DFT results

| Formula | Symmetry | System | Method | Remark | Result | experimental value |
|---|---|---|---|---|---|---|
| GaSbO3 | Pnma | Sn on Ga's site | the study of a defect in HSE06 (with r2SCAN's lattice and size correction) | - | E$_{C}$ − E$_{D}$ for Sn (HSE06) 1.16 eV; E$_{A}$ − E$_{VBM}$ of the defect (HSE06) 2.28 eV; ionisation energy of the defect's deepest level with respect to the nearer band edge (HSE06) 1.16 eV | - |
| Ta$_{3}$O$_{6}$N | Cc | - | r2SCAN+rVV10 | - | volume 11.9 Å³ per atom | - |
| Pt$_{6}$Co$_{2}$B | Fm-3m | - | r2SCAN | - | enthalpy of formation -0.14 eV atom⁻¹ | - |
| BiTb$_{7}$O$_{12}$ | Pcca | - | HSE06 | 4f moments left out | total magnetic moment per atom 0.00 Bohr magnetons per atom | - |
| Ti$_{2}$KN$_{3}$ | Cmc2$_{1}$ | - | r2SCAN | - | enthalpy of formation -1.40 eV atom⁻¹ | - |
| NiMn | I4$_{1}$/amd | - | r2SCAN | - | shear modulus 81 GPa; Young's modulus 205 GPa | - |
| Ni$_{4}$N$_{8}$O$_{23}$ (001) | P1 | - | r2SCAN+U+rVV10 | - | E$_{surf}$ 0.50 J/m^2 | - |
| La2IrCl2 | P-3m1 | (0001) surface, slab: large | learned potential, on a structure that it relaxed and DFT didn't | - | CO adsorption energy E$_{ads}$ by machine-learned force field (MLFF-optimised geometry, not re-optimised with DFT) -0.09 eV | - |
| Pb$_{2}$BaAs$_{2}$ (0001) | R-3m | - | r2SCAN+rVV10 | - | IP 3.67 eV | - |
| Ir$_{16}$Sr$_{7}$LiO$_{48}$ | Cm | - | r2SCAN | - | enthalpy of formation -1.34 eV atom⁻¹ | - |
| ordered NiGe$_{0.5}$Si$_{0.5}$ | P2$_{1}$/m | - | PBEsol | - | volume 12.5 Å³ per atom | - |
| Al$_{8}$Be$_{4}$Mg$_{4}$LaSrBaCsN$_{16}$ | I-4 | - | r2SCAN | - | enthalpy of formation -1.22 eV atom⁻¹ | - |
| Ca$_{2}$LiI$_{2}$Cl$_{2}$F | P-1 | - | r2SCAN+rVV10 | - | theoretical band gap 4.58 eV | - |
| La$_{2}$SbN | C2/c | - | HSE06 | - | theoretical band gap 0.87 eV | - |
| Zn$_{2}$Sr$_{4}$O | P4/nmm | - | r2SCAN | - | enthalpy of formation -0.89 eV atom⁻¹ | - |
| In$_{6}$Pd$_{5}$Ni$_{13}$N$_{4}$ (102) | P4/mmm | NSP calculation | r2SCAN | - | E$_{surf}$ 1.47 J/m^2 | - |
| cubic La$_{2}$O$_{3}$ | Ia-3 | - | r2SCAN, at 300 K with vibrations | - | V(300 K) from r2SCAN with phonon contributions 18.58 Å³ per atom | volume = 18.62 Å³/atom (diffraction) |
| Zn$_{2}$SF$_{2}$ | P4$_{2}$/nmc | - | r2SCAN+rVV10 | - | enthalpy of formation -1.89 eV atom⁻¹ | - |
| Ca$_{15}$BeZrO$_{48}$Se$_{15}$ | P1 | - | r2SCANh | - | volume 13.9 Å³ per atom | - |
| PtBi$_{2}$O$_{4}$ | Cmce | - | r2SCAN+D4 | - | density ρ 9.68 g/cm³; decomposition energy ΔE$_{d}$ (compound minus competing phases) 281 meV per atom | - |
| TiSi$_{2}$ (213) | I4/mmm | - | r2SCAN | - | E$_{surf}$ 1.17 J/m^2 | - |
| BeSrF$_{4}$ (021) | P2$_{1}$/c | - | r2SCAN | - | E$_{surf}$ 0.51 J/m^2 | - |
| Mg$_{2}$SrI$_{6}$ | P-31m | - | r2SCAN | - | shear modulus 10 GPa; Young's modulus 27 GPa | - |
| LaScB$_{2}$O$_{6}$ | R-3 | - | HSE06 | - | theoretical E$_{g}$^dir 6.66 eV | - |